First-principles data

r²SCAN+SOC gives the point defect Si_In in Mo6InAs (Pm-3) (1 in 4) a substitution energy E_sub of -1.87 eV.
GGA-PBE predicts that ordered CdSe0.5S0.5 (P-4m2) has a mean atomic volume of 28.0 Å^3/atom.
GGA-PBEsol gives a (010)-oriented surface of Ru3Al (Immm) (6.5 Å film) an average distance from each atom to its closest neighbor of 2.524 Å, a height difference between the highest and lowest nuclei in the film of 4.548 Å and a minimum interatomic distance of 2.447 Å.
PET-MAD-S 1.6 (machine-learned potential) predicts that WSi3C4 (P3m1) has a Hill shear modulus of 134.8 GPa, an E_Hill of 336.7 GPa, an elastic modulus C11 of 427.0 GPa, an elastic modulus C12 of 130.5 GPa, an elastic modulus C13 of 100.8 GPa and an elastic modulus C33 of 493.9 GPa.
GGA-PBEsol predicts that a (010)-oriented surface of alumina (Al2O3) (Pnnm) (19.4 Å film) (remark: doubtful: it includes the strain energy of another functional's geometry) has a surface energy σ of 1.70 J/m^2. Measurements on Al2O3 (phase not stated) find a mean surface energy of 0.905 J/m² (polycrystal).
GGA-PBEsol predicts that the neutral point defect V_Mo in MoSiC2 (P6_3mc) (32-atom cell) has an avg. 1NN radial relaxation around the defect (+ outward, − inward) of 0.135 Å and a largest displacement magnitude among host-lattice atoms of 0.165 Å.
r2SCAN meta-GGA gives the point defect Cl_O in ordered Cd0.5Zn0.5O (R-3m) (25% Cl) an a-axis lattice constant of 3.203 Å, a c-axis length of 19.25 Å, an average distance from the impurity site to the 6 nearest atoms of 2.807 Å and a relative variation of the volume per atom of 26.06 %.
PET-OMat-S (machine-learned potential) gives CaZrNP (R3m) a mean atomic volume of 17.0 Å^3/atom.
GGA-PBEsol predicts that corundum-type titanium(III) oxide has a mass per unit volume of 4.692 g/cm³, an average distance from each atom to its closest neighbor of 1.999 Å, an a-axis lattice constant of 5.040 Å, a c-axis length of 13.88 Å and a mean separation ⟨d⟩ between titanium and its 6 closest neighbors of 2.027 Å. Measurements on Ti2O3 (R-3c) find a density of 4.49 g/cm³ (corundum) and a = 5.148, c = 13.636 Å (298 K).
GGA-PBEsol predicts that FeCo4Pd (Cm) has a mass per unit volume of 9.732 g/cm³, an average distance from each atom to its closest neighbor of 2.445 Å, an a-axis lattice constant of 9.277 Å, a unit-cell parameter b of 2.543 Å, a c-axis length of 5.967 Å and a β (conventional cell) of 105.2 deg.
MACE-MPA-0+D3(BJ) (machine-learned potential) predicts that ordered PTa0.5Nb0.5O4 (Immm) has a mean atomic volume of 10.0 Å^3/atom.
DFT-LDA predicts that a (0001) film of Mg3Au (about 8 Å thick) has a N(E) within ~0.2 eV of EF of 0.386 states/eV per atom.